Calculated properties

Within PET-MAD-S 1.6 (machine-learned potential), Y2Sc3N5 (C2/m) (under biaxial strain of -0.75% in the (001) plane) is found to have a cell volume per atom of 12.5 Å^3/atom.

Within DFT (LDA), TiNbN2 (P2/m) (under biaxial strain of +0.8% in the (001) plane) is found to have a cell volume per atom of 9.8 Å^3/atom.

Zn2SeTe (P3m1) (ε_[0001] = +1%, uniaxial) was studied in Stillinger-Weber (force field), where its cell volume per atom equals 25.8 Å^3/atom.

Within MACE-MPA-0 (machine-learned potential), gamma-germanium nitride (Fd-3m) is found to have a cell volume per atom of 10.3 Å^3/atom.

H3Cu2O3Cl (R-3m) (+1.6% biaxial strain in the (10-10) plane) was studied in MACE-MPA-0 (machine-learned potential), where its cell volume per atom equals 11.2 Å^3/atom. Experiment gives unstrained H3Cu2O3Cl (R-3m) a volume of 10.50 Å³/atom (diffraction).

Ti2Sn3O10 (Cmm2) was studied in rigid-ion Morse (force field), where its cell volume per atom equals 11.4 Å^3/atom.

Ni3Cu3Sn2 (Amm2) (under biaxial strain of -4.5% in the (001) plane) was studied in PET-OMat-S (machine-learned potential), where its cell volume per atom equals 13.2 Å^3/atom.

K2WCl6 (potassium hexachlorotungstate(IV)) (Fm-3m) (under biaxial strain of -0.5% in the (001) plane) was studied in SevenNet-0 (machine-learned potential), where its cell volume per atom equals 28.2 Å^3/atom.